First-principles data

At the PET-OMAD-S+D3(BJ) (machine-learned potential) level, 3R-gallium monoselenide shows a volume of 22.9 Å³ per atom. Measurements on GaSe (P63/mmc) find a volume of 24.13 Å³/atom (diffraction).

According to LDA, KNaNb2O6 (Pm) has a mean electronic relative permittivity of 5.476 and a long-wavelength refractive index (mean over directions) of 2.340. Experiment gives KNaNb2O6 (alloy, Amm2) an electronic permittivity of 4.8 (99% dense, 295 K, oscillator fit to infrared reflectivity and THz spectra). Experiment gives Na0.5K0.5NbO3 (alloy, Amm2) a refractive index of 2.247 (film, at 670 nm, in the basal plane, 298 K, waveguide refractometry).

At the HSE06 level, Li3Te2 (P4mm) shows an energy of formation of -0.80 eV per atom.

According to r2SCAN+SOC, TiPdAl (P6₃/mmc) has a density of states within about 0.2 eV of the Fermi level of 0.705 states/eV per atom.